1. Sr4Pt3 (P4/mmm): DFT-r2SCAN volume 28.4 Å³ per atom
2. sulvanite Cu₃NbTe₄: r2SCAN+rVV10 volume 25.7 Å³ per atom
3. Au₃CaP₂ (P6₃/mmc): r2SCAN+rVV10 volume 21.4 Å³ per atom
4. CuI (P4/nmm): r2SCAN+D4 volume 26.5 Å³ per atom [lab value: CuI (F-43m): volume = 29.08 Å³/atom (diffraction)]
5. O₈P₂SrTi (C2/c): DFT-r2SCAN volume 13.0 Å³ per atom [lab value: volume = 12.90 Å³/atom (293 K, diffraction)]
6. CuPt₂Zn (Fm3̄m): DFT-r2SCAN volume 13.7 Å³ per atom
7. O₃SeTl₂ (Cc): optB86b-vdW volume 20.4 Å³ per atom
8. Ge2TeCl2 (P-3m1): r2SCAN+rVV10 volume 25.9 Å³ per atom
9. Y3MgH8 (Pm-3m): DFT-r2SCAN volume 11.1 Å³ per atom
10. H₂RbS₂Tl (I4/m): DFT-HSE06 volume 22.6 Å³ per atom
11. Be₄O₇Te (F4̄3m): DFT-HSE06 volume 9.0 Å³ per atom [lab value: volume = 9.06 Å³/atom (diffraction)]
12. Li₂O₅Si₂ (Pbcn): DFT-r2SCAN volume 11.0 Å³ per atom [lab value: volume = 11.06 Å³/atom (diffraction)]
13. CCdN₂ (R3̄m): r2SCAN+D4 volume 13.1 Å³ per atom [lab value: volume = 13.10 Å³/atom (diffraction)]
14. AuHfSi (Pnma): DFT-PBEsol volume 16.7 Å³ per atom
15. ClHOTl₂ (P2₁/m): DFT-r2SCAN volume 21.9 Å³ per atom
16. K₅Te₃ (I4/m): r2SCAN+rVV10 volume 37.0 Å³ per atom [lab value: volume = 38.71 Å³/atom (diffraction)]
17. AlAs₂Li₂Na (I4̄2d): r2SCAN+rVV10 volume 19.6 Å³ per atom
18. Cl₄NRe (I4): r2SCAN+rVV10 volume 22.5 Å³ per atom
19. Eu₄Ge₆Pd₇ (Im3̄m): DFT-r2SCAN volume 19.5 Å³ per atom
20. I₂OSr₂ (Ibam): r2SCAN+rVV10 volume 31.3 Å³ per atom [lab value: volume = 31.09 Å³/atom (173 K, diffraction)]
21. F₄MgPd (I4̄): DFT-r2SCAN volume 13.5 Å³ per atom
22. MgO₂Zn (R3̄m): DFT-r2SCAN volume 9.5 Å³ per atom
23. LaNiSi₃ (I4mm): DFT-r2SCAN volume 16.9 Å³ per atom
24. Al₃BaMg₂ (P6/mmm): DFT-PBEsol volume 23.3 Å³ per atom